Q: What does DFT-PBEsol give for BaCuB₂O₅ in C2 (remark: in its own antiferromagnetic order)?
A: The magnetic moment per atom is 0.00 μB per atom.

Task: estimate the an optimally tuned hybrid with spin-orbit coupling result for antifluorite K₂Se in Fm3̄m (geometry optimized at the r²SCAN+rVV10 level).
Answer: calculated smallest direct band-gap energy Eg,dir 4.57 eV

Q: What does PBEsol, at 300 K with vibrations, on the crystal relaxed again in that give for body-centered cubic Rb?
A: The volume is 92.1 Å^3/atom.
In the lab, Rb (Im-3m) shows a volume of 88.23 Å³/atom (77 K, diffraction).

Task: estimate the PBE0 result for NaClO₃ in P2₁3.
Answer: static dielectric constant 5.4
As measured, it has a static permittivity of 5.28.

Q: What does DFT-r2SCAN give for LuMnO₃ in P6₃cm?
A: The compression modulus is 171 GPa.

Task: estimate the DFT-r2SCAN result for ZrIr in Pm-3m.
Answer: volume 17.8 Å^3/atom
When it is measured, the volume is 18.26 Å³/atom (diffraction).

Q: What does SCAN give for A15 V₃Sn?
A: The volume is 14.9 Å^3/atom.
Experimentally, it has a volume of 15.35 Å³/atom (diffraction).

Q: What does vdW-DF-cx give for Ba₂GdInTe₅ in Cmc2₁ (remark: in its own antiferromagnetic order)?
A: The magnetic moment per atom is 0.00 μB per atom.

Task: estimate the RPBE result for Bi₂Ga₄O₉ in Pbam.
Answer: volume 14.2 Å^3/atom
As measured, it has a volume of 12.95 Å³/atom (300 K, diffraction).

Q: What does G₀W₀@PBE give for Cs₂Cd₃Te₄ in Ibam (geometry optimized at the r²SCAN+rVV10 level)?
A: The calculated smallest direct band-gap energy Eg,dir is 2.72 eV.
In the lab, it shows a band gap of 2.45 eV (direct).

Task: estimate the MS2 result for C15 ZrZn₂ in Fd3̄m.
Answer: longitudinal sound speed 5.31 km s⁻¹, transverse speed of sound 3.09 km s⁻¹ and characteristic Debye temperature Θ 404 K
In the lab, ZrZn2 (Fd-3m) shows a Debye temperature of 327 K (cubic Laves phase, MgCu2 type, polycrystal, calorimetric, at 0 K, zero field).

Task: estimate the r2SCAN0 result for Bi₃O₄Cl in C2/c.
Answer: calculated smallest direct band-gap energy Eg,dir 4.80 eV

Q: What does vdW-DF-cx give for alpha-LiBO₂?
A: The volume is 9.3 Å^3/atom.
When it is measured, the volume is 9.26 Å³/atom (diffraction).

Task: estimate the revPBE+D3 result for In₆S₇ in P2₁/m.
Answer: formation energy from the elements -0.60 eV per atom

Q: What does r2SCANh give for RuSe2 in Pa-3 (on the r2SCAN structure)?
A: The calculated smallest direct band-gap energy Eg,dir is 1.32 eV.

Task: estimate the B3LYP result for LuAg₂ in I4/mmm.
Answer: volume 21.5 Å^3/atom

Task: estimate the HSE06+D3 result for Ca₄Al₆WO₁₆ in I4̄3m (remark: D3 may have made this false).
Answer: isotropic shear modulus 36.6 GPa, isotropic modulus of elasticity E 96.9 GPa, isotropic Poisson's ratio 0.323, elastic stiffness coefficient c11 117 GPa, elastic stiffness coefficient c12 78.8 GPa and elastic stiffness coefficient c13 78.8 GPa

Q: What does DFT-HSE06 give for orthorhombic TiPd martensite?
A: The volume is 15.6 Å^3/atom.
Measurements on TiPd (Pm-3m) find a volume of 16.08 Å³/atom (diffraction).

Task: estimate the BEEF-vdW result for 1T-TiSe2 in P-3m1.
Answer: lattice constant a 3.569 Å and length of lattice vector c 6.552 Å
As measured, it has a = 3.528, c = 6.003 Å.

Q: What does r2SCAN with independent particles and HSE06's gap, where absorption reaches 1 per μm give for zinc blende CuBr (structure from r2SCAN relaxation)?
A: The calculated Eg^opt is 2.21 eV.
Experimentally, it has a band gap of 3.07 eV.

Task: estimate the revPBE result for B1 BaO.
Answer: isotropic shear modulus 33.1 GPa, isotropic modulus of elasticity E 84.6 GPa, isotropic Poisson's ratio 0.277, elastic stiffness coefficient c11 102 GPa, elastic stiffness coefficient c12 43.8 GPa and elastic stiffness coefficient c13 43.8 GPa
When it is measured, the shear modulus is 35.37 GPa (rock salt, 298 K, adiabatic, Hill average of single-crystal constants, ultrasonic pulse), the Poisson's ratio is 0.282 (rock salt, 280 K, adiabatic, Hill average of single-crystal constants, ultrasonic pulse), the C11 is 126 GPa and the C12 is 48.1 GPa (single crystal, 293 K, ultrasonic).

Q: What does r2SCAN+rVV10 give for CdCl₂ in R3̄m?
A: The maximum phonon frequency at Γ with the non-analytical term correction is 238 cm⁻¹.

Q: What does DFT-HSE06 give for CsLu₇S₁₁ in Cmce (geometry optimized at the r²SCAN+rVV10 level)?
A: The calculated VBM–CBM gap is 2.79 eV.

Q: What does DFT-HSE06 give for tetragonal TlInTe2 in I4/mcm?
A: The formation energy from the elements is -0.48 eV per atom.

Task: estimate the revPBE result for Heusler Ru₂TiSi.
Answer: volume 13.6 Å^3/atom

Q: What does BEEF-vdW give for Ti3SiC2 in P63/mmc?
A: The longitudinal sound speed is 9.12 km s⁻¹, the transverse speed of sound is 5.60 km s⁻¹ and the characteristic Debye temperature Θ is 803 K.
In experiments on it, the longitudinal speed of sound is 9100 m/s, or 9.1 km/s (312 MAX phase), the transverse speed of sound is 5.67 km/s (polycrystal, resonant ultrasound spectroscopy) and the Debye temperature is 663 K (312 MAX phase, calorimetric).

Q: What does HSEsol give for HfAu₂ in I4/mmm?
A: The volume is 17.9 Å^3/atom.

Task: estimate the PBE0 result for SbSeI in Pnma (on the r2SCAN+rVV10 structure).
Answer: calculated smallest direct band-gap energy Eg,dir 2.66 eV

Task: estimate the HSEsol result for RhSn₂ in I4/mcm.
Answer: lattice constant a 6.388 Å and length of lattice vector c 5.556 Å
As measured, RhSn2 (I4/mcm) has a = 6.411, c = 5.654 Å (CuAl2 type).

Task: estimate the r2SCAN+rVV10 result for B2 NiAl in Pm3̄m.
Answer: atomization energy per atom 5.00 eV per atom

Q: What does HISS give for GdScS₃ in Pnma (structure from r2SCAN relaxation)?
A: The calculated smallest direct band-gap energy Eg,dir is 3.42 eV.
Experimentally, GdScS3 (Pnma) has a band gap of 2.1 eV (optical band gap).

Q: What does r2SCAN+D3 give for bcc K?
A: The lattice constant a is 5.292 Å.
As measured, it has a = 5.247 Å (bcc).